formula; symmetry; system; experimental value; functional; remark; result
trigonal Pb3Si5C6Ge2; P3m1; -; -; r²SCAN+rVV10; -; volume 16 Å³ per atom
orthorhombic Fe3Co3Ni2; Fmmm; -; -; r2SCAN; doubtful: it relaxed to a cell whose proportions differ from the given one's by over 8%; formation energy -0.1 eV per atom
CuAu-type InGaP2; -; +2.4% isotropic strain within the (001) plane; InGaP2 (alloy, F-43m): electron mass 0.092 m_e (film, optically detected cyclotron resonance); PBEsol; -; mean electron effective mass 0.07 electron masses
Ba2Zr2O5; P4/mmm; -; -; SevenNet-0 (machine-learned potential); without LO-TO splitting; highest zone-center phonon frequency 430 cm⁻¹
cubic BaSrCrNbO6; F-43m; spin-restricted; -; r2SCAN; -; volume 12 Å³ per atom
cubic krypton; Fm-3m; -; -; rSCAN; doubtful; hole mass (harmonic mean over directions) 2.772 m_e
rhombohedral dithallium oxide; R-3m; ε_[11-20] = +1.5%, uniaxial; -; LDA; -; "energy relative to the unstrained cell 0.569 meV/atom; uniaxial stress, positive in tension 0.574 GPa"
monoclinic InHOSe; P2_1/m; -; -; MS2; -; mean electron effective mass 0.20 electron masses
CdIn2SiO6; R3; +1.5% uniaxial strain along [0001]; -; PBEsol; -; "energy relative to the unstrained cell 1.474 meV/atom; uniaxial stress, positive in tension 3.019 GPa"
orthorhombic Cd7In3O2; Cmmm; -; -; mBEEF; doubtful: it includes the strain energy of another functional's geometry; formation energy -0.2 eV per atom
tetragonal V4Fe5Ge; P4/mmm; -; -; MACE-MPA-0 (machine-learned potential); -; volume 12 Å³ per atom
monoclinic Mn3FeB3C; Pm; -; -; AM05; -; "density of states within about 0.2 eV of the Fermi level 0.535 states/eV per atom; spin polarisation near the Fermi level -38.48 %; largest spin moment on one atom 1.680 μB"